Simulation summary

| compound | symmetry | case | theory | remark | result | measured |
|---|---|---|---|---|---|---|
| Al7MgCaSr | P-4m2, No. 115 | - | PET-OMat-S (machine-learned potential) | without LO-TO splitting | top zone-centre optical mode 375 cm-1 | - |
| Zn2GeSiAs4 | P1, No. 1 | - | PET-OMat-S (machine-learned potential) | - | mean atomic volume 23.1 Å^3/atom | - |
| copper aluminum telluride | Pmm2, No. 25 | - | GW (G₀W₀@r2SCAN) | - | calculated band gap 1.54 eV | CuAlTe2 (I-42d): band gap 2.06 eV |
| Zn2Hg2STe3 | R3m, No. 160 | - | LDA | - | calculated band gap 0.00 eV | - |
| TiWZr2Te8 | C2/m, No. 12 | -4.5% equibiaxial strain in (100) | LDA | - | near-Fermi-level density of states (DOS, window half-width ≈ 0.4 eV) 0.580 states/eV per atom | - |
| SrBaGeS4 | P21/m, No. 11 | - | LDA | doubtful: it includes the strain energy of another functional's geometry | formation enthalpy -1.66 eV per atom | - |
| tungsten digermanide | P6222, No. 180 | - | HSE06 | - | arithmetic mean of the Voigt and Reuss shear moduli 119.5 GPa; VRH Young's modulus 298.7 GPa; single-crystal elastic constant C11 347.1 GPa; single-crystal elastic constant C12 79.69 GPa; single-crystal elastic constant C13 140.8 GPa; single-crystal elastic constant C33 396.3 GPa | - |
| Sn6N6TeS2 | P-31m | - | HSE06 | - | formation enthalpy 0.39 eV per atom | - |
| Ni3Pt2CoSi6 | P4mm, No. 99 | uniaxially strained by -0.5% along [110] | LAK | - | near-Fermi-level density of states (DOS, window half-width ≈ 0.4 eV) 0.229 states/eV per atom | - |
| Cu4Ti2ZrHfSi8 | I4mm, No. 107 | +1.5% [110]/[001] shear strain | r²SCAN | - | mean nearest-neighbour (NN) spacing 2.496 Å; shortest Ti–neighbor distance in the first coordination shell 2.635 Å; d_max from Ti to its first coordination shell 2.898 Å | - |
| V6ZrHfGe4 | Amm2, No. 38 | +1.2% equibiaxial strain in (001) | HSE06 | doubtful: the average over energy may be far from the value at the Fermi level itself, and can even change the other way | near-Fermi-level density of states (DOS, window half-width ≈ 0.4 eV) 0.304 states/eV per atom | - |
| Ga4Al3InAs6Sb2 | Cm | - | HSE12 | - | calculated minimum direct band gap 1.204 eV | - |